NaV4O10 [P-1, #2] was studied in hybrid DFT (HSE06), where its max. abs. magnetic moment per V atom (within atomic spheres) equals 0.65 μB.
Within hybrid DFT (HSE06), NiPdV2O8 [P-3m1] is found to have a max. abs. magnetic moment per Ni atom (within atomic spheres) of 1.72 μB.
Within hybrid DFT (HSE06), SrVO3 [P21/m, #11] is found to have a max. abs. magnetic moment per V atom (within atomic spheres) of 0.74 μB.
Within hybrid DFT (HSE06), C8H6Cl4CuN4 [P21/c, #14] is found to have a max. abs. magnetic moment per Cu atom (within atomic spheres) of 0.69 μB.
Within hybrid DFT (HSE06), Fr2KNiF6 [I4/mmm] is found to have a max. abs. magnetic moment per Ni atom (within atomic spheres) of 0.85 μB.
Within hybrid DFT (HSE06), FeNbO4 [Pnc2, #30] is found to have a max. abs. magnetic moment per Fe atom (within atomic spheres) of 4.04 μB.
Ti4SnS8 [R-3m, #166] was studied in hybrid DFT (HSE06), where its max. abs. magnetic moment per Ti atom (within atomic spheres) equals 0.45 μB.
Within hybrid DFT (HSE06), K3FeTe2O9 [P-3m1] is found to have a max. abs. magnetic moment per Fe atom (within atomic spheres) of 4.07 μB.
Within hybrid DFT (HSE06), Ti6VO12 [P-1] is found to have a max. abs. magnetic moment per V atom (within atomic spheres) of 1.51 μB and a max. abs. magnetic moment per Ti atom (within atomic spheres) of 0.69 μB.
CuFeP2O7 [P1] was studied in hybrid DFT (HSE06), where its max. abs. magnetic moment per Fe atom (within atomic spheres) equals 3.44 μB and its max. abs. magnetic moment per Cu atom (within atomic spheres) equals 0.76 μB.
LiTl2Cr3F12 [C2, #5] was studied in hybrid DFT (HSE06), where its max. abs. magnetic moment per Cr atom (within atomic spheres) equals 2.40 μB.
Ti2O3 [C2/m] was studied in hybrid DFT (HSE06), where its max. abs. magnetic moment per Ti atom (within atomic spheres) equals 0.64 μB.
Within hybrid DFT (HSE06), La5Os2O12 [C2/m, #12] is found to have a max. abs. magnetic moment per Os atom (within atomic spheres) of 0.75 μB and a max. abs. magnetic moment per O atom (within atomic spheres) of 0.13 μB.
Within hybrid DFT (HSE06), LiMnCrO4 [Imma, #74] is found to have a max. abs. magnetic moment per Mn atom (within atomic spheres) of 2.67 μB and a max. abs. magnetic moment per Cr atom (within atomic spheres) of 2.42 μB.
Within hybrid DFT (HSE06), BiSc2RuO8 [Cmmm, #65] is found to have a max. abs. magnetic moment per Ru atom (within atomic spheres) of 0.60 μB.
CsWCl6 [C2/c, #15] was studied in hybrid DFT (HSE06), where its max. abs. magnetic moment per W atom (within atomic spheres) equals 0.60 μB.
Within hybrid DFT (HSE06), Na2CeNpBr8 [P-1, #2] is found to have a max. abs. magnetic moment per Np atom (within atomic spheres) of 3.76 μB and a max. abs. magnetic moment per Ce atom (within atomic spheres) of 0.99 μB.
Within hybrid DFT (HSE06), Cu(SO4)2 [C2/m, #12] is found to have a max. abs. magnetic moment per Cu atom (within atomic spheres) of 0.38 μB and a max. abs. magnetic moment per O atom (within atomic spheres) of 0.15 μB.
Within hybrid DFT (HSE06), perovskite SrIrO3 [Pnma] is found to have a max. abs. magnetic moment per Ir atom (within atomic spheres) of 0.50 μB and a max. abs. magnetic moment per O atom (within atomic spheres) of 0.11 μB.
Within hybrid DFT (HSE06), BaMo(PO4)2 [C2/m, #12] is found to have a max. abs. magnetic moment per Mo atom (within atomic spheres) of 1.08 μB. Measurements on it find an ordered moment of 1.42 μB (monoclinic yavapaiite-type, for Mo, 1.5 K, neutron powder diffraction).
Na4PtIn3O8 [C2/m] was studied in hybrid DFT (HSE06), where its max. abs. magnetic moment per Pt atom (within atomic spheres) equals 0.50 μB and its max. abs. magnetic moment per O atom (within atomic spheres) equals 0.17 μB.
LiAc2FeO6 [Fm-3m, #225] was studied in hybrid DFT (HSE06), where its max. abs. magnetic moment per Fe atom (within atomic spheres) equals 2.68 μB.
Within hybrid DFT (HSE06), Rb(O2)4F6 [P-1, #2] is found to have a max. abs. magnetic moment per F atom (within atomic spheres) of 0.48 μB and a max. abs. magnetic moment per O atom (within atomic spheres) of 0.44 μB.
RbUOSe2 [P21/m, #11] was studied in hybrid DFT (HSE06), where its max. abs. magnetic moment per U atom (within atomic spheres) equals 0.82 μB.
MgPdIr2O6 [Cmmm, #65] was studied in hybrid DFT (HSE06), where its max. abs. magnetic moment per Ir atom (within atomic spheres) equals 0.49 μB.
LiTi3Cl8 [Cm, #8] was studied in hybrid DFT (HSE06), where its max. abs. magnetic moment per Ti atom (within atomic spheres) equals 1.50 μB.
Within hybrid DFT (HSE06), Y2Sc2CBr4Cl [C2/m, #12] is found to have a max. abs. magnetic moment per Sc atom (within atomic spheres) of 0.12 μB.
KAg2PtF8 [P-1, #2] was studied in hybrid DFT (HSE06), where its max. abs. magnetic moment per Ag atom (within atomic spheres) equals 0.29 μB and its max. abs. magnetic moment per F atom (within atomic spheres) equals 0.17 μB.
Within hybrid DFT (HSE06), Na2CdRh2O6 [C2/m, #12] is found to have a max. abs. magnetic moment per Rh atom (within atomic spheres) of 0.58 μB.
Ba3Pt2InO9 [P63/mmc, #194] was studied in hybrid DFT (HSE06), where its max. abs. magnetic moment per Pt atom (within atomic spheres) equals 0.16 μB.
Within hybrid DFT (HSE06), Li3VF6 [Pna21] is found to have a max. abs. magnetic moment per V atom (within atomic spheres) of 1.53 μB.
Within hybrid DFT (HSE06), C8H8CuN14O4 [P21/c, #14] is found to have a max. abs. magnetic moment per Cu atom (within atomic spheres) of 0.74 μB.